Compound; Symmetry; System; expt.; Theory; Remark; V/N [A^3/atom]
BaScAgTe₃; Cmcm; -; -; r2SCAN+D3(BJ)-ATM; -; 30.4
PtSnO; P3m1; -; -; r2SCAN+rVV10; -; 16.0
GaTaO4; F-43m; -; -; mBEEF; -; 24.7
HgPbS₂; P4̄m2; at 0.5 GPa; -; r2SCAN; -; 30.3
BiInO₃; Pnma; -; volume = 13.99 Å³/atom (diffraction); PBEsol; -; 13.6
SrPbFeNbO6; F-43m; -; -; OFR2; not the ground state; 12.6
La₂ScInN; P4/mmm; -; -; PBEsol; -; 23.3
La₂AgCd₃; P6̄m2; at 1.5 GPa; -; WC; -; 24.2